Computed values

Task: estimate the DFT-PBE result for trigonal ordered Na1.5Li1.5Bi (space group P3m1).
Answer: average volume per atom 26 Å3/atom

Task: estimate the DFT-PBEsol result for rhombohedral HgIn (space group R-3m) (-2.25% biaxial strain in (0001), no Poisson relaxation).
Answer: mean density of states in a window of roughly ±0.2 eV centred on E_F 0.426 states/eV per atom and avg. Fermi velocity v_F 12.36 10⁵ m/s

Task: estimate the MACE-MPA-0 (machine-learned potential) result for orthorhombic ordered Ta0.5Nb0.5P (space group Pmm2) (remark: without LO-TO splitting).
Answer: highest Γ-point phonon frequency 252 1/cm

Q: What does DFT (LDA) give for trigonal ordered Mg0.5Zn0.5O (space group P3m1) (uniaxial strain ε = -1.5% along [11-20])?
A: The calculated minimum direct band gap is 1.704 eV.
When Mg0.5Zn0.5O (alloy, P63mc) is measured, the band gap is 4.5 eV (film).

Task: estimate the PET-MAD-S 1.6 (machine-learned potential) result for wurtzite AlN (space group P63mc) (-2.4% uniaxial strain along [11-20], other dimensions held).
Answer: strain energy per atom 7.237 meV atom⁻¹ and σ (uniaxial, tension positive) -9.641 GPa

Task: estimate the DFT-r2SCAN result for orthorhombic TiGe3O8 (space group Immm).
Answer: ΔE_f -2.2 eV atom⁻¹

Task: estimate the r2SCAN+rVV10 result for tetragonal Mn6PtNiN2 (space group P4/mmm) (under biaxial strain of +1.2% in the (001) plane).
Answer: average volume per atom 10 Å3/atom

Q: What does r2SCAN+D3(BJ) give for Cu6AlGa (space group Pmm2) (at 15 GPa)?
A: The mean density of states in a window of roughly ±0.2 eV centred on E_F is 0.276 states/eV per atom.